First-principles data

1. CrB-type zirconium monosilicide, (101) slab: r2SCAN E_vac − EF 4.13 eV
2. TlV8Se14S2 [Pmm2]: r2SCAN calculated direct band gap 0.22 eV
3. Pb4Ru4O13 [F-43m]: r²SCAN, by a search for non-collinear orders net moment μ_net with unconstrained spin directions 0.00 μB per formula unit
4. Li3Cu(SO4)2·2H2O [P1]: HSE06 calculated direct band gap 4.39 eV
5. hexagonal KTaSeS [P6₃mc], nonmagnetic calculation: r²SCAN+rVV10 cell volume per atom 20.9 Å³/atom
6. La2CuNbO6 [P21/c]: r2SCAN cell volume per atom 13.7 Å³/atom
7. Mg2Cd2Te3Se [C2]: r²SCAN+rVV10 cell volume per atom 32.1 Å³/atom
8. trigonal NiPt₄Te₈ [P3m1]: r²SCAN+rVV10 cell volume per atom 23.6 Å³/atom
9. orthorhombic GaTeCl [Pnnm], Zn_Ga: the study of a defect (r²SCAN+rVV10, against HSE06's band edges, with one trapped carrier's self-interaction removed) ΔHf of the defect at EF = E_VBM + Eg/2 in its most favorable growth limit 0.30 eV, acceptor-related emission peak energy 1.36 eV
10. Sr3LaAlNb4SiO14 [P21], interstitial H: r²SCAN, against HSE06's band edges E_f(H_i⁺, EF = E_VBM) 1.61 eV
11. trigonal In₂Ga₄O₉ [P3̄c1], Zn_Ga: the study of a defect (r²SCAN, against HSE06's band edges, with one trapped carrier's self-interaction removed) ΔHf of the defect at EF = E_VBM + Eg/2 in its most favorable growth limit 1.31 eV
12. monoclinic calcium pyroarsenate [P2₁/c]: r2SCAN cell volume per atom 13.5 Å³/atom
13. CaGe3Se6 [R3]: r2SCAN K0 24 GPa
14. monoclinic bismuth vanadate [P2₁/c]: r2SCAN cell volume per atom 14.8 Å³/atom [measured: BiVO4 (Pbcn): volume = 13.51 Å³/atom (diffraction)]
15. InGaN2 [P-4m2]: r2SCAN E_form -0.32 eV atom⁻¹
16. HfZrSiN4 [Imma]: r2SCAN K0 246 GPa
17. monoclinic Ca₂LaGa₃HfSi₂O₁₄ [C2]: HSE06 cell volume per atom 12.8 Å³/atom
18. CsGaTi2O6 [Immm], (010) surface: r²SCAN+rVV10 VBM depth below vacuum (semi-local functional) 3.42 eV, semilocal EA -0.08 eV
19. 1T-hafnium disulfide [P3̄m1]: r²SCAN+D4 shear modulus μ 24 GPa, elastic modulus (E) 59 GPa
20. tetragonal Mg₂₉Ga₂Te₃₂ [P4̄2m]: r²SCAN+rVV10 E_form -0.95 eV atom⁻¹
21. Be2GaAlSbAsTe2 [P21]: G0W0 from r²SCAN (with r²SCAN's spin-orbit coupling added) calculated minimum direct band gap (G0W0+SOC) 1.92 eV, calculated energy difference between the lowest direct and fundamental quasiparticle gaps (G₀W₀ including spin–orbit coupling) 0.00 eV
22. TbMg3 [Fm-3m]: r2SCAN (remark: 4f moments left out) net magnetic moment μ 0.00 μ_B/atom
23. orthorhombic HfGe [Pnma]: r2SCAN crystal density 11.49 g/cm^3, energy relative to competing phases 14 meV/atom, atomisation energy per atom 5.80 eV atom⁻¹, density of states at the Fermi energy 0.22 per eV per atom
24. cubic Nb₃Sb₂Te₅ [Pn3̄m]: r²SCAN+rVV10 net magnetic moment μ 0.00 μ_B/atom